DFT results

YSc2S3 in P-3m1, (10-10) surface, 12.9 Å film by r2SCAN -> calculated energy gap 0.00 eV
LaPt8Sc4Y3 in I4/mmm by PET-MAD-S 1.6 (machine-learned potential) -> shear sound speed (polycrystalline) 1.637 km/s, Debye temperature (elastic) 203.2 K
O6Ta2Ti(001) surface in P42/mnm, 4.4 Å thin film by PBEsol -> valence band maximum below the vacuum level 4.54 eV
S3TeW2 in P2/m, freestanding sheet, number of layers: 1 by r²SCAN+D3(BJ)-ATM+SOC -> orientationally averaged effective hole mass (harmonic average) 0.387 m_0
Sc2Pd2Pb in P4/mbm by PET-OMat-S (machine-learned potential) -> c44 36.90 GPa, maximum zone-centre vibrational frequency of the computational cell 224.6 1/cm, Hill-averaged Poisson ratio 0.325, polycrystalline longitudinal sound velocity 4.082 km/s, shear sound speed (polycrystalline) 2.078 km/s, Debye temperature (elastic) 255.6 K
Al8Mn4Sc in I4/mmm by BLYP -> average DOS within approximately ±0.4 eV of the Fermi level 0.666 states/eV per atom
PSbSr3 in Pmmn by PET-MAD-S 1.6+D3(BJ) (machine-learned potential) -> bulk modulus K 38 GPa
Ni2TeY2 in P-6m2, neutral tellurium vacancy (V_Te), 35-atom host supercell by HISS -> average DOS within approximately ±0.4 eV of the Fermi level 0.608 states/eV per atom
Nb3WMo2 in Cm, (010) surface, 4.8 Å film by r2SCAN -> γ_surf 3.17 J/m^2
Al2In3N8Sc3 in P3m1, neutral indium antisite on the aluminum site (In_Al) (site 2 of 2), 32-atom host supercell by B3LYP -> calculated maximum bandgap in the neighbourhood of the Fermi energy 3.119 eV, calculated gap between the highest occupied and lowest unoccupied levels 3.119 eV
AlTl8 in C2/m by HSE06 -> V/N 29.0 Å³/atom
Ba2MnO6U in Fm-3m, neutral uranium antisite on the manganese site (U_Mn), 40-atom host supercell by PBEsol -> cell spin magnetic moment 19 μ_B, maximum atom-resolved spin moment 3.900 μ_B
Fe2Mn3Si3 in P63/mcm, substitutional cadmium on the manganese site (Cd_Mn), site fraction 1/12 by SCAN+rVV10 -> average DOS within approximately ±0.4 eV of the Fermi level 0.509 states/eV per atom, spin polarization P close to the Fermi level -36.84 %, cell spin magnetic moment 43.12 μ_B, maximum atom-resolved spin moment 3.252 μ_B
AgPrSb2 in P4/nmm by MS-PBEl -> average DOS within approximately ±0.2 eV of the Fermi level 0.475 states/eV per atom, spin polarization P close to the Fermi level 34.85 %, maximum atom-resolved spin moment 1.950 μ_B; vs measured: ordered moment = 2.95 μB (for Pr, 1.4 K, neutron powder diffraction)
BCuO2(110) surface in I-42d, 12.2 Å thin film by r²SCAN+D3(BJ)-ATM -> γ_surf 0.72 J/m^2
Pt2STe3 in C2/m, freestanding sheet, number of layers: 1 by HSE06+D3(BJ) (remark: doubtful: it includes the strain energy of another functional's geometry) -> formation enthalpy -0.21 eV atom⁻¹